- CsCl-type cobalt monosilicide: DFT (PBEsol) total magnetic moment per atom 0.22 μB per atom
- CrNiSe2 [P-3m1], at 2.5 GPa: HSE03 total magnetic moment per atom 0.50 μB per atom
- cubic rubidium hexafluoromanganate(IV), biaxial ε_∥ = -1.6%, (111) plane: HSEsol total magnetic moment per atom 0.33 μB per atom
- MnIn2TiO6 [P-6m2]: DFT-LDA total magnetic moment per atom 0.35 μB per atom
- L12 Pd₃Fe, +2.4% equibiaxial strain in (110), other strain components zero: DFT (PBE) total magnetic moment per atom 1.07 μB per atom [lab value: unstrained Pd3Fe (Pm-3m): saturation moment per atom 1.147 μB (experimental moment per unit cell)]
- NiFeMnO₄ [Imma, #74], uniaxial strain ∥ [100]: +1.6%, transverse dimensions constant: DFT (PBEsol) total magnetic moment per atom 0.14 μB per atom
- Pd₆FeMn [P4/mmm, #123]: DFT (PBE) total magnetic moment per atom 1.11 μB per atom
- CoMn2O4 [Fd-3m]: RPBE (remark: not the ground state) total magnetic moment per atom 1.00 μB per atom [lab value: CoMn2O4 (spinel): saturation moment per atom 0.014 μB (4 K)]